Simulation summary

crystal; space group; system; method; remark; result; expt.
TaWNi₆; P6̄m2, No. 187; -; PBEsol; -; density of electronic states g(E) within roughly 0.2 eV on either side of the Fermi level 0.622 states/eV per atom; -
ordered In₀.₅Al₀.₅Te; R3̄m, No. 166; -; PBEsol; -; mean atomic volume 28.0 Å³/atom; -
BiMnO₃; R3c, No. 161; -; PBEsol; -; mean atomic volume 12.0 Å³/atom; -
sarcopside-type Ni₃P₂O₈; -; uniaxial strain ∥ [010]: +3%; PBEsol; -; mean atomic volume 10.5 Å³/atom; unstrained Ni3P2O8 (P21/c): volume 10.65 Å³/atom (diffraction)
Li₂SrNb₂O₇; I4/mmm, No. 139; (001) biaxial strain, ε = +2%; PBEsol; -; mean atomic volume 11.8 Å³/atom; unstrained Li2SrNb2O7 (I4/mmm): volume 11.76 Å³/atom (diffraction)
ordered Ba₀.₅Sr₀.₅ZrS₃; P6̄m2, No. 187; -; MACE-MPA-0 (machine-learned potential); without LO-TO splitting; highest phonon wavenumber at q = 0 (without LO–TO splitting) 357 cm^-1; -
LuInAl₂O₆; Cm, No. 8; at the lattice parameters of ScInAl₂O₆; r2SCAN; -; calculated energy gap 4.15 eV; -
AlAsO4; P3121; +1.5% biaxial strain in the (0001) plane; PBEsol; -; strain perpendicular to the (0001) plane -0.570 %; -